At the rVV10 level, C5H5NTe3 (space group P-1) (at 4.5 GPa) shows a longest distance from N to its first shell of neighbours of 1.385 Å and a change in volume of -16.99 %. According to PET-OMat-S (machine-learned potential), anatase (titania) has a volume of 11.7 Å³ per atom. Experiment gives it a volume of 11.36 Å³/atom (diffraction).